| Formula | Symmetry | Case | Method | Volume [Å³ per atom] | measured |
|---|---|---|---|---|---|
| Sn5GeSi4C2 | Cm, #8 | -1% biaxial strain in the (001) plane | DFT (PBEsol) | 21.2 | - |
| Y2Ni2Ga | Immm | +0.75% biaxial strain in the (001) plane | DFT (PBEsol) | 18.0 | - |
| rock-salt InP | Fm-3m | -1.5% uniaxial strain along [111] | DFT-LDA | 20.0 | unstrained InP (F-43m): volume 25.41 Å³/atom (diffraction) |
| Ca2MgAl3 | R-3m, #166 | - | AM05 | 22.3 | - |
| LiMg2NS | P4/mmm, #123 | - | PET-OMat-S (machine-learned potential) | 13.6 | - |
| IrRhCdIn | F-43m | - | HSE06 hybrid DFT | 16.4 | - |
| RhAg2CuAl4 | P3m1, #156 | - | r2SCAN meta-GGA | 15.6 | - |
| FrRbKH3 | C2/m, #12 | - | PET-MAD-S 1.6 (machine-learned potential) | 28.1 | - |
| KCdSbBrCl5 | P1, #1 | - | HISS | 32.2 | - |
| In3AlAs4 | R3m, #160 | +0.8% uniaxial strain along [11-20] | HSE12s | 27.0 | - |
| Sr2SeH2 | P-3m1, #164 | - | DFT-LDA | 21.1 | - |
| Ag | Fm-3m, #225 | -0.8% uniaxial strain along [111] | WC | 16.8 | unstrained Ag (Fm-3m): volume 16.87 Å³/atom (diffraction) |
| Y3C2 | C2/m | - | DFT (PBEsol) | 20.4 | - |
| Bi4Al3GaO12 | P-1 | - | DFT-LDA | 10.7 | - |
| AgHg2InS4 | I-42m | - | MACE-MPA-0+D3(BJ) (machine-learned potential) | 25.3 | - |
| Si2CN4 | Aea2, #41 | - | r²SCAN+D4 | 13.1 | - |
| alpha-KrF2 | I4/mmm | at 4 GPa | r²SCAN+D3(BJ) | 15.5 | - |
| Rh2ZnAl | Fm-3m, #225 | - | SOGGA11 | 13.7 | - |
| Zr3In | Pmmm, #47 | - | optB86b-vdW | 22.1 | Zr3In (Pm-3m): volume 22.18 Å³/atom (diffraction) |
| CdHg4Se3Te2 | Cm, #8 | - | B3LYP | 33.7 | - |
| ZrTaN | P4/nmm, #129 | - | HSEsol | 14.1 | - |
| Sr2ZnO2I2 | C2/m, #12 | - | AM05 | 24.1 | - |
| H-phase Ti2AlN | - | +0.5% biaxial strain in the (0001) plane | DFT (PBEsol) | 13.0 | - |
| Hf3Ni | P4/mmm, #123 | - | MACE-MPA-0 (machine-learned potential) | 19.1 | - |